PET-OMAD-S (machine-learned potential) gives a neutral Se vacancy (site 2 of 3) in trigonal Sn$_4$S$_4$Se$_3$Te in P3m1, no. 156 (supercell size: 36 atoms, reference: pure elements) (remark: doubtful: it includes the strain energy of another functional's geometry) a defect formation enthalpy ΔH$_f$ of 1.16 eV. PBE gives a neutral Zr vacancy (8-fold site) in tetragonal Zr$_3$GeO$_8$ in I$\bar{4}$2m, no. 121 (supercell of 24 atoms) a maximum local spin moment of 0.348 μB. HSEsol gives a sheet of BiSb3Se3STe2 (remark: doubtful) a valence band maximum below the vacuum level of 6.18 eV. WC gives V3NbO10 in Amm2 a calculated energy gap of 1.43 eV. PBE gives a free-standing 2D crystal of orthorhombic Ge$_2$PBr in Pmn2$_1$, no. 31 (2-layer-thick film) an electron affinity χ of 4.30 eV. PBE gives the (101) surface plane of tetragonal Ni$_2$Pd in I4/mmm, no. 139 (7.7 Å thick film) a density of states N(E) averaged over approximately E$_F$ ± 0.2 eV of 1.694 states/eV per atom, a spin polarization around the Fermi energy of -78.20 % and a maximum local spin moment of 0.832 μB. AM05 predicts that L10 PdNi has a density of states N(E) averaged over approximately E$_F$ ± 0.4 eV of 1.536 states/eV per atom, a spin polarization around the Fermi energy of -54.93 % and a maximum local spin moment of 0.775 μB. PBE gives the (100) surface of LaRuSi3 in I4mm (8.5 Å film) a density of states N(E) averaged over approximately E$_F$ ± 0.2 eV of 0.462 states/eV per atom. r²SCAN+D3(BJ)-ATM predicts that monoclinic Cu$_3$In$_2$ScO$_6$ in C2/m, no. 12 has a calculated minimum direct energy gap of 1.395 eV. Experiment gives InTe (Fm-3m) a volume of 29.22 Å³/atom (diffraction). PBE+D3(BJ) gives rhombohedral indium monotelluride in R3m, no. 160 an average volume per atom of 35.2 Å3/atom. HSE06 predicts that a neutral O vacancy (site 1 of 4) in monoclinic ScLuSi$_2$O$_7$ in C2, no. 5 (supercell of 33 atoms) has a calculated largest energy gap near the Fermi level of 4.236 eV and a calculated electronic gap between occupied and empty levels of 4.236 eV. PBE predicts that a neutral Sb-on-Al antisite (site 2 of 6) in triclinic Al$_2$AsSb in P1, no. 1 (supercell of 24 atoms) has an average outward breathing displacement of the defect's nearest neighbours of 0.244 Å and a maximum change in position of a host atom of 0.643 Å. PBEsol+D3(BJ) gives a neutral P-on-Ga antisite (next to 4 As) in rhombohedral Ga$_2$In$_3$P$_2$As$_3$ in R3m, no. 160 (supercell of 30 atoms) a calculated electronic gap between occupied and empty levels of 0.000 eV. PBE predicts that Zr incorporated on the Sc sublattice in cryolite-type Na3ScCl6 (1 in every 4 substituted) has a substitution energy E$_{sub}$ of 2.03 eV. rev-vdW-DF2 predicts that MnZnBr4 in P2/m has an average volume per atom of 25.8 Å3/atom. LAK gives TaPO5 in P4/nmm a ΔH$_f$ of -2.91 eV per atom. PET-OMAD-S (machine-learned potential) gives Cd substituting for Ag in Heusler LiAg2Sn in Fm-3m (1 in 16) a substitution energy E$_{sub}$ of 0.21 eV. PBEsol predicts that the (11$\bar{2}$0) surface plane of wurtzite magnesium selenide in P6$_3$mc, no. 186 (4.2 Å thick film) has an electron affinity χ of 3.33 eV. AM05 predicts that cubic SeS$_3$ in Im$\bar{3}$m, no. 229 has a density of states N(E) averaged over approximately E$_F$ ± 0.4 eV of 0.474 states/eV per atom. PBEsol predicts that the (101) surface plane of tetragonal CoTa$_2$ in I4/mcm, no. 140 (7.6 Å thick film) has a specific surface energy of 3.08 J m-2. PBEsol gives a neutral Ga vacancy (site 1 of 5) in Ga5P3As2 in Cm (30-atom cell) (remark: doubtful: the moment doesn't fit the electron count, so bands are partly filled on this k-mesh) a total spin moment m$_s$ of the cell of 0.556 μB and a maximum local spin moment of 0.073 μB. PBEsol gives a neutral Ge vacancy (site 4 of 6) in SnSi5Ge6 in Cm (36-atom cell) an average outward breathing displacement of the defect's nearest neighbours of -0.609 Å and a maximum change in position of a host atom of 2.077 Å. When TiSi2 (Fddd) is measured, the volume is 14.14 Å³/atom (diffraction). SevenNet-0 (machine-learned potential) gives C49-titanium disilicide an average volume per atom of 14.4 Å3/atom. r2SCAN predicts that a free-standing 2D crystal of orthorhombic VMoS$_4$ in Pmma, no. 51 (3-layer-thick film) has a density of states N(E) averaged over approximately E$_F$ ± 0.2 eV of 0.493 states/eV per atom. PBE predicts that the (001) surface plane of monoclinic BiNaO$_2$ in C2/c, no. 15 (9.6 Å thick film) has a calculated minimum direct energy gap of 1.963 eV. r2SCAN gives monoclinic TaGaTe$_4$ in P2/m, no. 10 (remark: doubtful: it includes the strain energy of another functional's geometry) a ΔH$_f$ of -0.23 eV per atom. PBE+D3(BJ) gives a sheet of Hf2SSe2Te in Pm (4 layers) an energy of cleavage of 0.43 J m-2. PBE predicts that the (100) surface of SnPtTe4 in C2/m (5.5 Å film) (remark: doubtful: it includes the strain energy of another functional's geometry) has a specific surface energy of 0.02 J m-2. r²SCAN+rVV10 predicts that a (10$\bar{1}$0)-cut slab of CuSn (~11 Å thick) has a work function φ of 4.52 eV. PBEsol gives Ga substituting for Al in Ti2AlC MAX phase in P63/mmc (1 in 8) (remark: doubtful: it includes the strain energy of another functional's geometry) a substitution energy E$_{sub}$ of -0.24 eV. LDA gives monoclinic Hg$_2$CdMg$_2$S$_2$Te$_3$ in Cm, no. 8 a shortest interatomic distance of 2.443 Å. PBEsol gives monoclinic Zn$_2$MgBe$_2$O$_5$ in Cm, no. 8 a ΔE$_{mix}$ vs. Imm2 Be$_2$Zn$_3$O$_5$ and Imm2 Be$_2$Mg$_3$O$_5$ of -1.294 meV per atom.